DFT results

Task: estimate the r2SCAN result for BaBiO2I (space group #63).
Answer: B/G 1.90, compressional wave velocity 3.10 km s⁻¹, transverse sound velocity 1.73 km s⁻¹, average sound velocity 1.92 km s⁻¹, T_Debye 194 K and amorphous limit of the lattice thermal conductivity 0.42 W/m·K

Task: estimate the r2SCAN result for ScAlGe (space group #63).
Answer: ε_1 at 633 nm 3.0 and imaginary permittivity ε″ at 633 nm 23

Task: estimate the r2SCAN result for PtCu5Zn4 (space group #12).
Answer: ρλ product along the least favorable axis 10.1 ×10⁻¹⁶ Ω m²

Task: estimate the HSE06 result for MgNi2(PO4)2 (space group #15).
Answer: computed bandgap energy 4.77 eV

Task: estimate the r2SCAN shifted to the HSE06 gap result for Ba2GeS3F2 (space group #62).
Answer: direct-transition absorption onset at α = 1 × 10⁴ cm⁻¹ 4.03 eV, computed optical absorption onset relative to E_g 0.24 eV, direct-transition absorption onset at α = 10 × 10⁴ cm⁻¹ 4.11 eV, direct optical absorption coefficient α at λ = 589 nm 0.00 per μm and theoretical maximum power conversion efficiency of a 0.5 μm thick solar cell from direct absorption 0.0 %

Q: What does r2SCAN+rVV10 give for C14H18Br2N2O2 (space group #14)?
A: The electron density-of-states effective mass is 7.0 m_e, the conduction band effective density of states N_c at 300 K is 4.6e+20 cm^-3, the energy of the next conduction band above the lowest one is 0.00 eV, the effective hole mass is 17 m_e, the valence band DOS mass is 12 m_e and the effective valence band density of states (300 K) is 1.1e+21 cm^-3.

Task: estimate the r2SCAN result for Cu2Al (space group P-3m1).
Answer: mean Bader charge on copper atoms -0.80 e and mean Bader charge on aluminum atoms 1.59 e

Task: estimate the r2SCAN result for Ta6RuRh (space group #139).
Answer: average Bader volume of Ta 16.1 Å³, average Bader volume of Ru 19.2 Å³ and average Bader volume of Rh 18.8 Å³

Task: estimate the r2SCAN+U result for Ra2TiTaO6 (space group #139).
Answer: magnetic moment 0.00 μB per atom

Task: estimate the r2SCAN result for SrFe2OSe2 (space group #59).
Answer: largest sphere-integrated spin magnetisation 2.97 Bohr magnetons and energy of the lowest competing magnetic order relative to the lowest altermagnetic order -10 meV per magnetic atom
Measurements on SrFe2OSe2 (Pmmn) find an ordered moment of 3.46 μB (for Fe, 10 K, neutron powder diffraction).

Task: estimate the r2SCAN result for LiY(CO3)2 (space group C2/c).
Answer: volume 10.2 A^3/atom

Q: What does r2SCAN give for Sc4CoAl3 (space group #123)?
A: The magnetic moment is 0.09 μB per atom.